Within DFT-r2SCAN, delafossite copper(I) aluminate (R-3m, no. 166) is found to have an ε_elec from r2SCAN of 5.25. In the lab, it shows an electronic permittivity of 5.1 (single crystal, in the basal plane, fit to refractive-index dispersion from interference fringes).
K4PbI6 (R-3c, no. 167) was studied in DFT-r2SCAN, where its ε_elec from r2SCAN equals 3.54.